Simulation summary

At the PET-OMAD-S (machine-learned potential) level, Cs3ScBr6 (Fm-3m) shows a formation energy of -1.89 eV/atom.
When YB6 (Pm-3m) is measured, the Young's modulus is 383 GPa. According to DFT (PBE), YB6 (yttrium hexaboride) (No. 221) has a density of states within about 0.2 eV of the Fermi level of 0.126 states/eV per atom, a shear modulus (Hill average) of 83.31 GPa, a Young's modulus (Hill average) of 215.4 GPa, an elastic constant C11 of 460.2 GPa, an elastic constant C12 of 29.33 GPa and an elastic constant C44 of 38.51 GPa.
According to HSE06@PBE, BaSr2Sn3O9 (P4/mmm) (-3% biaxial strain in the (001) plane) has a calculated band gap of 3.52 eV.
As measured, unstrained ZnS (4H, P63mc) has a = 3.82, c = 12.48 Å. As measured, unstrained ZnS (hexagonal, P63mc) has a density of 4.09 g/cm³. At the r2SCAN meta-GGA level, 4H-zinc sulfide (+1.5% biaxial strain in the (0001) plane) shows a lattice constant a of 3.865 Å, a lattice constant c of 12.36 Å, a density of 4.048 g/cm³, a mean distance to the nearest neighbour of 2.339 Å, a shortest distance from Zn to its first shell of neighbours of 2.337 Å and a longest distance from Zn to its first shell of neighbours of 2.355 Å.
At the MACE-MPA-0 (machine-learned potential) level, TiV2NbSi8 (Pmm2) shows a volume of 13.7 Å³/atom.
According to DFT (PBEsol), titanium dioxide-II (No. 60) (+0.5% uniaxial strain along [001]) has a lowest optical phonon at the zone centre (negative if imaginary) of 143.7 cm⁻¹.
At the SevenNet-l3i5 (machine-learned potential) level, Mn3Co3GaPb (No. 99) shows a shear modulus (Hill average) of 66.60 GPa, a Young's modulus (Hill average) of 158.0 GPa, an elastic constant C11 of 142.5 GPa, an elastic constant C12 of 10.61 GPa, an elastic constant C13 of 82.26 GPa and an elastic constant C33 of 189.2 GPa.
At the DFT (PBEsol) level, a two-dimensional crystal of Cs2O (cesium oxide) shows a mean in-plane Young's modulus of the sheet of 13.89 N/m.
At the r2SCAN meta-GGA level, InYTeSe (No. 46) shows a hole mass (harmonic mean over directions) of 0.233 m_e.
At the DFT (PBE) level, NbPbS2 (P63/mmc) shows a formation energy of -0.93 eV/atom.
At the DFT (PBEsol) level, Fe3Zn (Pm-3m) shows a density of states within about 0.2 eV of the Fermi level of 0.929 states/eV per atom, a mean Fermi velocity of 2.830 10⁵ m/s, a spin polarisation near the Fermi level of 11.83 %, a shear modulus (Hill average) of 59.14 GPa, a Young's modulus (Hill average) of 155.5 GPa and an elastic constant C11 of 160.9 GPa.
At the rVV10 level, SnSi6Ge7 (R3) shows a hole mass (harmonic mean over directions) of 0.119 m_e.
When SrFCl (P4/nmm) is measured, the volume is 19.74 Å³/atom (diffraction). At the DFT-LDA level, SrFCl (No. 129) shows a volume of 18.4 Å³/atom.
At the DFT (PBE) level, NbV4Pd4P4 (No. 87) shows a largest spin moment on one atom of 0.000 μB.
According to r2SCAN+rVV10, NbCrGe (P-62m) has a calculated band gap of 0.00 eV.
According to DFT (PBEsol), a two-dimensional crystal of ordered Sn0.5Ge0.5HfO3 (+1% biaxial strain in its plane) has a calculated band gap of 3.08 eV.
At the DFT (PBEsol) level, RbKAl2Br8 (Cmmm) shows a density of 3.564 g/cm³, a mean distance to the nearest neighbour of 2.696 Å, a lattice constant a of 9.673 Å, a lattice constant b of 9.674 Å, a lattice constant c of 8.142 Å and a mean distance from the Br site to its first shell of neighbours of 2.500 Å.
According to mBJ, Li8HfO6 (No. 148) (+1.6% biaxial strain in the (0001) plane) has a calculated band gap of 7.13 eV.
According to WC, ordered Ta0.5Nb0.5C (No. 187) (remark: doubtful: it includes the strain energy of another functional's geometry) has a formation energy of -0.59 eV/atom.
At the HSEsol level, a sheet of ScSbSeTe2 (remark: doubtful) shows an ionization energy of 6.11 eV.
Measurements on LaAlO3 (Pm-3m) find a volume of 11.08 Å³/atom (diffraction). At the WC level, cubic perovskite lanthanum aluminate shows a volume of 10.8 Å³/atom.
According to DFT (PBEsol), ordered Hg0.5Zn0.5S (No. 156) (+3% uniaxial strain along [11-20]) (remark: without LO-TO splitting) has a highest zone-center phonon frequency of 322 cm-1.
According to r2SCAN+rVV10, ordered Sn0.5Ge0.5O (No. 99) has a formation energy of -1.26 eV/atom.
In the lab, InP (F-43m) shows a volume of 25.03 Å³/atom (diffraction). At the MACE-MPA-0 (machine-learned potential) level, WZ indium phosphide shows a volume of 26.7 Å³/atom.